- Co3Ni4Cu (space group No. 99), +1% [100] uniaxial strain: DFT (PBE) volume 11.1 Å³ per atom
- LaLuO3 (space group P3m1): PET-OMat-S (machine-learned potential) volume 14.7 Å³ per atom
- KCuZrS3 (space group No. 63), under biaxial strain of +1% in the (100) plane: CHGNet 0.3.0 (machine-learned potential) volume 22.4 Å³ per atom
- AlNb2Mo3Co7 (space group No. 160): DFT (PBE) (remark: doubtful) volume 13.0 Å³ per atom
- ordered Cd0.5Zn0.5O (space group No. 156), under biaxial strain of +0.75% in the (10-10) plane: SevenNet-l3i5 (machine-learned potential) volume 14.7 Å³ per atom
- Sr2TiFeO6 (space group Fm-3m), -1.5% uniaxial strain along [110]: PET-OMat-S (machine-learned potential) volume 12.1 Å³ per atom
- Ti3VSi4 (space group No. 47), -2.4% [100] uniaxial strain: DFT (PBEsol) volume 13.7 Å³ per atom
- MgPb (space group P63/mmc): DFT (PBEsol) volume 27.5 Å³ per atom
- ordered In0.5Ga0.5S0.5Te0.5 (space group No. 6): PET-OMat-S (machine-learned potential) volume 30.8 Å³ per atom
- PdNiAgIn2 (space group P3m1), -1.5% biaxial strain in the (0001) plane: MACE-MPA-0 (machine-learned potential) volume 18.4 Å³ per atom
- Mg3Zn4O7 (space group No. 8), Cm ordered phase, 48% dissimilar pairs: rigid-ion Morse (force field) volume 11.9 Å³ per atom
- Pb5C3Ge2 (space group No. 156), at a pressure of 1 GPa: DFT (r2SCAN) volume 23.3 Å³ per atom
- KCuMoN2 (space group No. 115): DFT (PBE) volume 16.8 Å³ per atom
- Li4NbO4 (space group No. 87), under biaxial strain of +2% in the (001) plane: PET-OMat-S (machine-learned potential) volume 11.2 Å³ per atom
- Ti3PdSi4 (space group Pmmm), at 16 GPa: DFT (r2SCAN) volume 13.1 Å³ per atom
- TaSbO5 (space group I4mm), at 10 GPa: PET-MAD-S 1.6 (machine-learned potential) volume 16.9 Å³ per atom
- Mn2As (space group P4/nmm): DFT (PBEsol) volume 13.1 Å³ per atom [experiment: volume 14.86 Å³/atom (diffraction)]
- ordered InSb0.25As0.5P0.25 (space group No. 111), under biaxial strain of -1% in the (110) plane: DFT (PBEsol) volume 28.7 Å³ per atom
- chalcopyrite AgInS2: SevenNet-l3i5 (machine-learned potential) volume 25.3 Å³ per atom [experiment: volume 24.16 Å³/atom (diffraction)]
- V2O5 (space group No. 139): PET-OMAD-S (machine-learned potential) volume 15.2 Å³ per atom [experiment: V2O5 (Pmmn): volume 12.80 Å³/atom (292 K, diffraction)]
- Ag2YInSe4 (space group No. 82): SevenNet-l3i5 (machine-learned potential) volume 30.4 Å³ per atom
- Ni3Sb (space group No. 59): PET-OMAD-S (machine-learned potential) volume 12.4 Å³ per atom [experiment: volume 13.02 Å³/atom (diffraction)]
- Ni7Au (space group No. 123), under biaxial strain of -4.5% in the (001) plane: DFT (PBE) volume 11.4 Å³ per atom
- RbGaO2 (space group No. 227), under biaxial strain of -1% in the (001) plane: DFT-LDA volume 17.8 Å³ per atom